CaIrO3 (Cmcm) was studied in vdW-DF3-opt2 (remark: in its own antiferromagnetic order), where its net magnetization equals 0.00 μB/atom. As measured, CaIrO3 (Cmcm) has a saturation moment per atom of 0.008 μB (polycrystal, 5 K, SQUID magnetometry).
Within r²SCAN+D3, Gd2O3 (Ia-3) is found to have a net magnetization of 0.00 μB/atom.
kamiokite (Fe2Mo3O8) was studied in HSEsol (remark: in its own antiferromagnetic order), where its net magnetization equals 0.00 μB/atom.
Within r²SCANh, BaEu2ZnO5 (Pnma, orthorhombic) (remark: in its own antiferromagnetic order) is found to have a net magnetization of 0.00 μB/atom.
Within rev-vdW-DF2, Th3Si2 (P4/mbm, tetragonal) is found to have a net magnetization of 0.00 μB/atom.
Within PBE0, β-iron monoboride (Pnma, orthorhombic) is found to have a net magnetization of 1.44 μB/atom. Experiment gives it a saturation moment per atom of 0.56 μB (FeB type, bulk magnetic measurements).
CuCd(SeO3)2 (P2_1/c, monoclinic) was studied in r²SCAN+D4 (remark: in its own antiferromagnetic order), where its net magnetization equals 0.00 μB/atom.
Ni2Mo3O8 (P63mc) was studied in revTPSS, where its net magnetization equals 0.31 μB/atom.
Within r²SCANh, mercury chromium selenide (HgCr2Se4) (Fd-3m, cubic) is found to have a net magnetization of 0.86 μB/atom. As measured, it has a saturation moment per atom of 0.806 μB (spinel).
hcp scandium was studied in r²SCANh, where its net magnetization equals 0.75 μB/atom.
Within PBE+U, trirutile cobalt antimonate (remark: in its own antiferromagnetic order) is found to have a net magnetization of 0.00 μB/atom.
Within HSE06 hybrid DFT, Sc2Co (I4/mcm, tetragonal) is found to have a net magnetization of 0.06 μB/atom.